First-principles data

Q: What does PET-OMAD-S (machine-learned potential) give for ZrTaSi₄ [F222, #22] (remark: without LO-TO splitting)?
A: The highest zone-center phonon is 403 cm-1.

Task: estimate the PBEsol result for wurtzite GaN (+2.4% uniaxial strain along [1-100]) (remark: without LO-TO splitting).
Answer: highest zone-center phonon 670 cm-1
As measured, unstrained GaN (P63mc) has a highest zone-centre phonon of 692 cm⁻¹ (300 K, inelastic x-ray scattering).

Q: What does PET-MAD-S 1.6+D3(BJ) (machine-learned potential) give for ordered Sc₀.₅In₀.₅N [I4₁/amd, #141] (remark: without LO-TO splitting)?
A: The highest zone-center phonon is 516 cm-1.

Q: What does PBEsol give for Hg₃SeTe₂ [Imm2, #44] (remark: without LO-TO splitting)?
A: The highest zone-center phonon is 164 cm-1.

Q: What does PBEsol give for Föppl-structure LiO (-0.75% biaxial strain in the (0001) plane) (remark: without LO-TO splitting)?
A: The highest zone-center phonon is 829 cm-1.
In the lab, unstrained LiO (P63/mmc) shows a highest zone-centre phonon of 790 cm⁻¹ (powder, Raman).

Task: estimate the r2SCAN result for YSc2N3 [Immm] (+0.5% uniaxial strain along [100]) (remark: without LO-TO splitting).
Answer: highest zone-center phonon 552 cm-1

Q: What does PBE give for K2NiF4-type Ba₂ZrO₄ (remark: without LO-TO splitting)?
A: The highest zone-center phonon is 512 cm-1.

Task: estimate the PBE+D3(BJ) result for SnSb₂O₆ [R3, #146] (remark: without LO-TO splitting).
Answer: highest zone-center phonon 682 cm-1

Q: What does AM05 give for Rb₂PdC₂ [P-3m1, #164] (+1.5% biaxial strain in the (0001) plane) (remark: without LO-TO splitting)?
A: The highest zone-center phonon is 1814 cm-1.
Measurements on unstrained Rb2PdC2 (P-3m1) find a highest zone-centre phonon of 1842 cm⁻¹ (powder, Raman).

Task: estimate the PBE result for cubic SrTiO₃ [Pm-3m, #221] (remark: without LO-TO splitting).
Answer: highest zone-center phonon 511 cm-1
When SrTiO3 (Pm-3m) is measured, the highest zone-centre phonon is 546 cm⁻¹ (cubic perovskite, earlier experimental reports).

Task: estimate the r2SCAN result for KNaSe [F-43m, #216] (on the lattice of RbNaSe) (remark: without LO-TO splitting).
Answer: highest zone-center phonon 141 cm-1

Task: estimate the LDA result for 2H-WSe₂ (remark: without LO-TO splitting).
Answer: highest zone-center phonon 307 cm-1
When WSe2 (P63/mmc) is measured, the highest zone-centre phonon is 310 cm⁻¹ (resonant Raman scattering).

Task: estimate the PET-OMat-S (machine-learned potential) result for HfSiSe [P4/nmm, #129] (remark: without LO-TO splitting).
Answer: highest zone-center phonon 329 cm-1

Task: estimate the PET-OMAD-S (machine-learned potential) result for TaNb₂C₃ [P-6m2, #187] (remark: without LO-TO splitting).
Answer: highest zone-center phonon 608 cm-1

Task: estimate the PBEsol result for ordered GaP₀.₂₅As₀.₅Sb₀.₂₅ [I-42m, #121] (on the lattice of In4PAs2Sb) (remark: without LO-TO splitting).
Answer: highest zone-center phonon 249 cm-1

Q: What does PBE give for FeRu [P4/mmm, #123] (+1% uniaxial strain along [100]) (remark: doubtful; without LO-TO splitting)?
A: The highest zone-center phonon is 148 cm-1.

Q: What does SevenNet-0 (machine-learned potential) give for Ti₂MnOs [Fm-3m, #225] (at 4.5 GPa) (remark: without LO-TO splitting)?
A: The highest zone-center phonon is 251 cm-1.

Task: estimate the PET-OMat-S (machine-learned potential) result for ZrNbH₄ [R-3m, #166] (remark: without LO-TO splitting).
Answer: highest zone-center phonon 1342 cm-1

Task: estimate the r2SCAN result for ScPb₂BiO₆ [Fm-3m, #225] (remark: without LO-TO splitting).
Answer: highest zone-center phonon 764 cm-1

Task: estimate the PBEsol result for ThY [Pm-3m, #221] (remark: without LO-TO splitting).
Answer: highest zone-center phonon 131 cm-1

Task: estimate the PBE result for Ga₂O₃ [P-3m1, #164] (remark: without LO-TO splitting).
Answer: highest zone-center phonon 517 cm-1
As measured, Ga2O3 (β, C2/m) has a highest zone-centre phonon of 772 cm⁻¹ (298 K, Ag(10), highest Raman-active mode).

Q: What does PBEsol give for ilmenite KSbO₃ (remark: without LO-TO splitting)?
A: The highest zone-center phonon is 635 cm-1.

Q: What does PET-OMat-S (machine-learned potential) give for SnGe₂SiS₅ [Cm, #8] (remark: without LO-TO splitting)?
A: The highest zone-center phonon is 452 cm-1.

Q: What does PBEsol give for cubic Li₃Bi (remark: without LO-TO splitting)?
A: The highest zone-center phonon is 323 cm-1.

Task: estimate the SevenNet-0 (machine-learned potential) result for Mn₂Co₃Ni₃ [P4mm, #99] (remark: without LO-TO splitting).
Answer: highest zone-center phonon 228 cm-1

Task: estimate the PET-MAD-S 1.6 (machine-learned potential) result for Li₅Sn₇ [I4mm, #107] (remark: without LO-TO splitting).
Answer: highest zone-center phonon 390 cm-1

Task: estimate the PBEsol result for ordered HgSe₀.₈Te₀.₂ [I-4m2, #119] (+1% uniaxial strain along [001]) (remark: without LO-TO splitting).
Answer: highest zone-center phonon 162 cm-1

Task: estimate the PBEsol result for BiPb [R-3m] (remark: without LO-TO splitting).
Answer: highest zone-center phonon 74 cm-1

Task: estimate the PBEsol result for Ti₂Ag [I4/mmm, #139] (+3% uniaxial strain along [110]) (remark: without LO-TO splitting).
Answer: highest zone-center phonon 301 cm-1

Task: estimate the PBE result for Cd₂ZnS₃ [Imm2, #44] (remark: without LO-TO splitting).
Answer: highest zone-center phonon 298 cm-1

Q: What does PBEsol give for BaCa3Al2Nb2O12 [I4mm] (remark: without LO-TO splitting)?
A: The highest zone-center phonon is 959 cm-1.

Task: estimate the vdW-DF-cx result for layered LiCoO2 [R-3m] (+1.5% uniaxial strain along [0001]) (remark: without LO-TO splitting).
Answer: highest zone-center phonon 576 cm-1
Measurements on unstrained LiCoO2 (rhombohedral layered, R-3m) find a highest zone-centre phonon of 595 cm⁻¹ (Raman spectroscopy).